Computed values

trigonal RbMgCrCl$_6$ (space group P312) by HSE06 (remark: doubtful: two programs disagree under PBEsol) → mean electron mass 6.34 electron masses
VW5Sn2 (space group P-4m2) by revTPSS → computed band gap 0.00 eV
tetragonal ordered Zr$_{0.5}$Ti$_{0.5}$O$_2$ (space group P$\bar{4}$2$_1$m) by TASK → computed band gap 3.16 eV [experimental value: Zr0.5Ti0.5O2 (alloy, Pbcn): band gap 3.65 eV (diffuse reflectance at room temperature)]
tetragonal Pd$_{12}$NiSn$_3$ (space group P4/mmm) by MACE-MPA-0 (machine-learned potential) → volume 16.1 Å³ per atom